r²SCAN+D3(BJ) run on MgMoN2 (P6_3/mmc, no. 194), ε_biax = +4.5% in the (10-10) plane finished: static k value = 17
PBEsol run on Zn2Si2P2SbAs (C2) finished: formation energy = -0.1 eV per atom
HSE06 run on Nb5VIn2 (I4/mmm, no. 139) finished: formation energy = -0.1 eV per atom
evGW@r²SCAN run on BeCd2Te3 (P3m1, no. 156) finished: calculated minimum direct energy gap = 2.335 eV
r²SCAN+D3(BJ) run on tetradymite-type Sb2SeTe2, +4.5% [1-100]/[0001] shear strain finished: E_strained − E_unstrained = 2.675 meV/atom, shear stress σ_s = 0.527 GPa
MACE-MPA-0+D3(BJ) (machine-learned potential) run on BiSBr (P21/m), +1.6% biaxial strain in the (100) plane finished: E_strained − E_unstrained = 2.241 meV/atom, mean in-plane normal stress in the tension-positive convention = 0.724 GPa
BLYP run on Na2In3Cl5 (C2/m) finished: calculated band gap = 2.6 eV
PBEsol run on Ca2RhCuN (P4/mmm, no. 123) finished: min. optical phonon freq. at Γ (imag. as negative) = 33.77 1/cm
r2SCAN run on ordered TaGe0.25Sn0.75 (P-43m, no. 215) finished: min. optical phonon freq. at Γ (imag. as negative) = -46.46 1/cm
MACE-MPA-0 (machine-learned potential) run on ordered Ta0.5Nb0.5Mo4 (Cmmm, no. 65), biaxially strained by +2% in the (001) plane, cell otherwise fixed finished: min. optical phonon freq. at Γ (imag. as negative) = 93.77 1/cm
PBEsol run on K2Li2SnSe4 (C2/m) finished: bulk modulus K = 30 GPa
PBEsol+SOC run on Pt7Ni2 (P-31m, no. 162), pressure: 7.5 GPa finished: average DOS within approximately ±0.2 eV of the Fermi level = 1.625 states/eV per atom, largest local spin magnetic moment μ_spin = 0.718 μ_B, largest magnitude of the atomic orbital moment μ_L = 0.116 μ_B
PBEsol run on NiAl3 (C2/m, no. 12), +1% strain applied along the [100] axis finished: V/N = 14 Å³/atom
Stillinger-Weber (force field) run on ordered ZnSe0.75Te0.25 (P3m1, no. 156) (remark: without LO-TO splitting) finished: highest-frequency Γ mode without LO–TO splitting = 327 1/cm
r2SCAN run on AlInSiS (Cc, no. 9) (remark: doubtful) finished: m_e* = 0.29 mₑ
PBEsol run on MoRu3Al2 (P4/mmm, no. 123) (remark: without LO-TO splitting) finished: highest-frequency Γ mode without LO–TO splitting = 350 1/cm
AM05 run on LiO (P-62m, no. 189) finished: calculated band gap = 1.8 eV; vs expt.: LiO (P63/mmc): optical gap 3.0 eV (powder, 295 K, UV/Vis diffuse reflectance)
PBEsol run on ScInAlGaN4 (Cm) finished: V/N = 10 Å³/atom
PBEsol run on NbVFe (Imma), +2.4% biaxial strain in the (010) plane, other dimensions held finished: average DOS within approximately ±0.2 eV of the Fermi level = 1.303 states/eV per atom, spin polarization near E_F = 4.26 %, largest local spin magnetic moment μ_spin = 0.868 μ_B, E_strained − E_unstrained = 21.07 meV/atom, mean in-plane normal stress in the tension-positive convention = 9.126 GPa
optPBE-vdW run on Ca3PbF8 (Pm-3m, no. 221) finished: formation energy = -3.7 eV per atom
PET-OMat-S (machine-learned potential) run on NbRh3 (Pm-3m, no. 221), ε_biax = -3% in the (111) plane finished: min. optical phonon freq. at Γ (imag. as negative) = 140.8 1/cm
PBEsol run on CdAg (I4_1/amd, no. 141) finished: ρ_ab (phonon-limited, 300 K) = 3.765 μΩ cm, c-axis ρ_e-ph at 300 K = 4.512 μΩ cm, EPC constant λ = 0.262, 300 K electron mean free path = 23.94 nm; vs expt.: CdAg (Pm-3m): resistivity 6.6 μΩ cm (298 K)
r2SCAN run on CsNaMoCl6 (P312), -2.4% biaxial strain in the (0001) plane finished: magnetic moment per atom = 0.2 Bohr magnetons per atom
LDA run on CsRbSn2O3 (R-3m, no. 166) finished: elastic constant C13 = 5.85 GPa, elastic constant C33 = 41.85 GPa, elastic constant C44 = 16.13 GPa, Poisson's ratio (Voigt–Reuss–Hill average) = 0.192, polycrystalline longitudinal sound velocity = 3.455 km s⁻¹, polycrystalline shear wave velocity = 2.132 km s⁻¹